First-principles data

Calculations on CsBi4Te6 (C2/m, monoclinic) (structure from r2SCAN with the rVV10 vdW correction) with HSE06 yield a calculated energy band gap of 0.7 eV. As measured, it has a band gap of 0.1 eV (powder, 295 K, infrared diffuse reflectance).
With rVV10, we obtain for full-Heusler Ni2TiSn an a of 6.152 Å. Experimentally, it has a = 6.089 Å (diffraction).
Calculations on B2 RuAl (Pm-3m) with AM05 yield an average volume per atom of 13 Å³/atom. As measured, it has a volume of 13.39 Å³/atom (diffraction).
With PBE+D3, Reuss's bound, as under hydrostatic pressure, we obtain for Cd2SiO4 (Fddd) a compression modulus of 111 GPa. In experiments on it, the bulk modulus is 119.5 GPa (thenardite structure, high-pressure structure refinement).
Calculations on stibnite (Sb2S3) with B3LYP yield a calculated min. direct gap of 2.51 eV. As measured, it has a smallest direct gap of 1.72 eV (single crystal, direct, optical absorption).
With revPBE, we obtain for NaV2O4 (C2/c) a ΔH_f of -2.1 eV atom⁻¹.
With r²SCAN+U, we obtain for corundum-type Ti2O3 (R-3c, rhombohedral) (remark: in the listed cell's axes, as a mean over any domains of the calculated C2/c structure) a c11 of 304 GPa, a c12 of 151 GPa, a c13 of 139 GPa, a c33 of 218 GPa, a c44 of 84.5 GPa and a c66 of 76.5 GPa.
Calculations on LiNO3 (R-3c, rhombohedral) with HSE06 yield a calculated min. direct gap of 5.65 eV.
Calculations on chalcopyrite CdSnAs2 (I-42d) with SCAN yield an effective isotropic shear modulus μ of 25.5 GPa, an isotropic modulus of elasticity E of 66.1 GPa, a Poisson's ratio (polycrystalline average) of 0.299, a c11 of 76.6 GPa, a c12 of 43.6 GPa and a c13 of 44.1 GPa. In the lab, CdSnAs2 (I-42d) shows a Young's modulus of 75.3 GPa.
Calculations on wolframite-type MnMoO4 (P2/c, monoclinic) with r²SCAN+D4 yield a ΔH_f of -2.2 eV atom⁻¹. In experiments on MnMoO4 (C2/m), the formation enthalpy is -1192 kJ/mol (298 K).
With revTPSS, we obtain for CeRu2Si2 (I4/mmm, tetragonal) a ΔH_f of -0.9 eV atom⁻¹.
With r²SCAN+D3, we obtain for U3Si (I4/mcm, tetragonal) a magnetic moment of 0.4 Bohr magnetons per atom.
Calculations on CoP2 (P2_1/c, monoclinic) with optB86b-vdW yield an a of 5.529 Å, a unit cell dimension b of 5.532 Å, a c-axis lattice parameter of 5.601 Å and a crystallographic angle β of 114.50 deg. In the lab, it shows a = 5.55, b = 5.54, c = 5.61 Å (powder, on the paper's own axes).
With optB88-vdW, we obtain for Nb2CAs MAX phase (remark: without LO-TO splitting) an ω_max(Γ) of 596 cm-1.
With revPBE, we obtain for zinc-blende InP (F-43m, cubic) a compression modulus of 56 GPa. Experiment gives it a bulk modulus of 71.1 GPa (zincblende, single crystal, 300 K, from measured elastic constants, ultrasonic wave velocities).
Calculations on tetragonal BaC2 (I4/mmm) (on the r2SCAN structure) with diffusion Monte Carlo yield an atomization energy per atom of 5.85 eV atom⁻¹.
Calculations on SmBiW2O9 (Pnma, orthorhombic) with PBEsol (remark: 4f levels left out) yield a calculated energy band gap of 2.8 eV.
With HSEsol, we obtain for NdB6 (Pm-3m, cubic) (remark: 4f levels left out) a calculated energy band gap of 0.0 eV.
Calculations on wolframite-type InNbO4 with MS2 yield an average volume per atom of 12 Å³/atom. In the lab, InNbO4 (P2/c) shows a volume of 11.96 Å³/atom (diffraction).
With HSE06+D3, we obtain for Na7Co2O6 (C2/c, monoclinic) a calculated energy band gap of 1.9 eV.
Calculations on alpha-SnSe (Pnma) (on the r2SCAN+rVV10 structure) with QSGW with the vertex yield a calculated energy band gap of 1.4 eV. As measured, SnSe (Pnma) has a band gap of 0.9 eV (orthorhombic GeS type).
Calculations on Na2MnGe2Se6 (I4/mcm, tetragonal) with PBEsol yield an average volume per atom of 25 Å³/atom. As measured, it has a volume of 26.19 Å³/atom (153 K, diffraction).
Calculations on SrIn2As2 (P63/mmc) with PBE0 yield a c33 of 95.6 GPa, a c44 of 31.5 GPa and a c66 of 35.4 GPa.
With r²SCAN+rVV10, we obtain for NaCl-type YbTe an atomization energy per atom of 4.21 eV atom⁻¹.